First-principles data

ScPO4(100) surface (I-4, #82), 8.6-Å-thick slab / PBE0 / computed smallest direct gap 4.962 eV
barium telluride BaTe, thin film exposing the (110) face, roughly 10 Å in thickness, outermost Ba sites occupied by Pb / WC / computed smallest direct gap 0.919 eV
magnesium tin oxide Mg2SnO4 (Pbam, #55), (010) surface, 9.8-Å-thick slab / PBE0@PBE / computed smallest direct gap 5.613 eV
gallium aluminum oxide GaAlO3 (R3c, #161) / HSE06@PBE / computed smallest direct gap 5.744 eV; vs observed: GaAlO3 (alloy, R-3c): band gap = 6.45 eV (film, XPS energy-loss onset)